Cd₂Mg₂S₃Te in Pm | DFT (PBEsol) (remark: doubtful) | static dielectric constant ε_0 8.7
Ba₂TiSnO₆ in Fm3̄m | DFT (LDA) | static dielectric constant ε_0 27.0
fluorite-type MgF2 in Fm-3m | DFT (PBEsol) | static dielectric constant ε_0 9.3 [lab value: MgF2 (P42/mnm): static permittivity = 5.1 (hundreds of MHz to tens of GHz)]
Cs2Pd2PtS4 in Fmmm | DFT (PBEsol) | static dielectric constant ε_0 9.8
Cd₃Br₂Cl₄ in P1̄ | PBE+D3(BJ) | static dielectric constant ε_0 7.4
wurtzite silicon carbide | DFT (PBEsol) | static dielectric constant ε_0 10.6 [lab value: SiC (phase not stated): static permittivity = 9.66 (single crystal, 300 K)]
ScIn3O6 in R3 | DFT (PBE) | static dielectric constant ε_0 15.4
Hf2ZrS4Se2 in C2/m | PBE+D3(BJ) (remark: doubtful) | static dielectric constant ε_0 36.0
YGaAlN₃ in Cc | DFT (PBEsol) | static dielectric constant ε_0 13.2
ordered Mg₀.₂₅Zn₀.₇₅F₂ in Immm | DFT (PBEsol) | static dielectric constant ε_0 7.1
CdZn3Se2Te2 in Cmm2 | DFT (PBE) (remark: doubtful) | static dielectric constant ε_0 12.2
YSc₂InN₄ in I4/mmm | DFT (PBEsol) (remark: doubtful) | static dielectric constant ε_0 118.8
CuAu-ordered GaAs₀.₅P₀.₅ in P4̄m2 | DFT (PBE) (remark: doubtful) | static dielectric constant ε_0 15.5
sphalerite (zinc sulfide) | DFT (PBE) | static dielectric constant ε_0 9.5 [lab value: static permittivity = 8.9 (300 K, oscillator fit to infrared reflectivity)]
antifluorite lithium sulfide in Fm3̄m | DFT (PBE) | static dielectric constant ε_0 7.7
SnPtS₂Se₂ in Pm | PBE+D3(BJ) (remark: doubtful) | static dielectric constant ε_0 22.4
Mg₅ZnS₆ in P31m | DFT (PBEsol) | static dielectric constant ε_0 7.1
MgZn₂CdO₄ in Pm | DFT (PBEsol) (remark: doubtful) | static dielectric constant ε_0 10.5
ordered In₀.₈Ga₀.₂P in Imm2 | DFT (PBEsol) (remark: doubtful) | static dielectric constant ε_0 14.5
zinc-blende aluminum phosphide in F4̄3m | DFT (PBE) | static dielectric constant ε_0 10.4 [lab value: static permittivity = 9.8 (300 K)]
B1 sodium hydride | DFT (PBE) | static dielectric constant ε_0 9.9
Zn₃CdS₂Se₂ in Pm | DFT (PBE) (remark: doubtful) | static dielectric constant ε_0 10.9
LiNO₂ in Imm2 | DFT (PBE) | static dielectric constant ε_0 19.1
antifluorite K2PtCl6 in Fm-3m | DFT (PBEsol) | static dielectric constant ε_0 8.4